Calculated properties

1. monoclinic Al4Ga4N7P in Cm, neutral Al monovacancy (V_Al) (site 2 of 4), supercell size: 32 atoms: PBEsol+D3(BJ) (remark: doubtful: a label or description may not fit the structure that was computed) net spin moment of the cell 0.372 μB, largest spin moment on one atom 0.174 μB
2. delafossite CoO2Pd: BEEF-vdW density of states within about 0.2 eV of the Fermi level 0.180 states/eV per atom, mean Fermi velocity 4.710 10⁵ m/s
3. LiAlSe2 in Pna21, (010) surface, 8.3 Å film: MGGAC computed smallest direct gap 3.998 eV; vs lab value: bulk LiAlSe2 (Pna21): band gap = 3.6 eV (powder, optical band gap)
4. rhombohedral Sb2Te3 in R-3m, Si substituting for Te (3-fold site), 4.76% Si: M08-SO (remark: doubtful) computed widest gap near the Fermi level 1.347 eV, computed gap between filled and empty levels 1.347 eV; vs lab value: undoped Sb2Te3 (tetradymite, R-3m): band gap = 0.3 eV (298 K)
5. monoclinic BrCaO in C2/m, two-dimensional structure, 2-layer: r2SCAN mean electron effective mass 0.89 m_e
6. orthorhombic silver gallium disulfide in Pmn21, (100)-oriented surface, t_film = 7.8 Å: HSE06 surface energy 0.2 J/m2
7. monoclinic HfS8Sn2Zr in C2/m: r2SCAN lattice constant a 12.83 Å, lattice constant b 7.342 Å, lattice constant c 7.352 Å
8. hexagonal LaPPd in P63/mmc: r2SCAN formation energy -1.4 eV/atom
9. ClSbSe, two-dimensional structure: HSE06 electron affinity 4.5 eV
10. tetragonal AuCl3Fr in I4/mmm, substitutional Te on the Cl site (Te_Cl) (site 1 of 2), substitution level 1/24: r2SCAN+D3(BJ)-ATM (remark: doubtful: it includes the strain energy of another functional's geometry) substitution energy 2.7 eV
11. tetragonal Bi2Cu2InO4Se2 in I4/mmm, substitutional Sn on the In site (Sn_In), substitution level 1/4: LDA density of states within about 0.4 eV of the Fermi level 0.240 states/eV per atom
12. hexagonal IrRu5 in P-62m, neutral Ru monovacancy (V_Ru) (next to 2 Ir and 10 Ru), supercell size: 36 atoms: r2SCAN density of states within about 0.4 eV of the Fermi level 0.841 states/eV per atom
13. trigonal AlAuHfNi in P-3m1, (10-10)-oriented surface, t_film = 11.0 Å: r2SCAN work function 3.9 eV
14. tetragonal Ga2Sc2Zr in P4/mbm: r2SCAN density of states within about 0.4 eV of the Fermi level 1.049 states/eV per atom
15. tetragonal CuMg7O8 in P4/mmm, neutral Mg monovacancy (V_Mg) (site 3 of 4), 32-site supercell, all Δμ = 0 relative to the elemental phases: HSE06 (remark: doubtful: it includes the strain energy of another functional's geometry) formation energy 6.9 eV
16. monoclinic Fr2Te3Zn2 in C2/m, (010)-oriented surface, t_film = 11.2 Å: r2SCAN (remark: doubtful: the cell's symmetry or starting geometry may have kept it from a lower structure) electron affinity 2.3 eV
17. monoclinic Al3AsInSb3 in Cm, (010)-oriented surface, t_film = 6.5 Å: PBEsol ionization energy 5.0 eV
18. trigonal BiFS in P3m1, two-dimensional structure, 1L: HSE06+D3 computed smallest direct gap 2.998 eV
19. tetragonal Ca2Cu4Mg in I4/mcm, substitutional Sc on the Mg site (Sc_Mg), substitution level 1/4: BEEF-vdW density of states within about 0.4 eV of the Fermi level 0.544 states/eV per atom
20. hexagonal FrO2Y in P63/mmc: r2SCAN volume 19 Å³/atom
21. DyTl3 in Pm-3m: HSE12s (remark: doubtful: the cells may be in different spin or electronic states, so their differences needn't come from the stated change) density of states within about 0.4 eV of the Fermi level 0.938 states/eV per atom, spin polarisation near the Fermi level -53.06 %, largest spin moment on one atom 4.265 μB
22. orthorhombic ClI2InPb in Cmcm, two-dimensional structure, 1L: HSE06 computed band gap 2.9 eV
23. tetragonal CaInMg in P4/nmm: BEEF-vdW lowest optical phonon at the zone centre (negative if imaginary) 69.48 cm⁻¹
24. tetragonal Co5Se8 in I-4m2, neutral Se monovacancy (V_Se) (3-fold site), supercell size: 26 atoms: r2SCAN density of states within about 0.4 eV of the Fermi level 0.653 states/eV per atom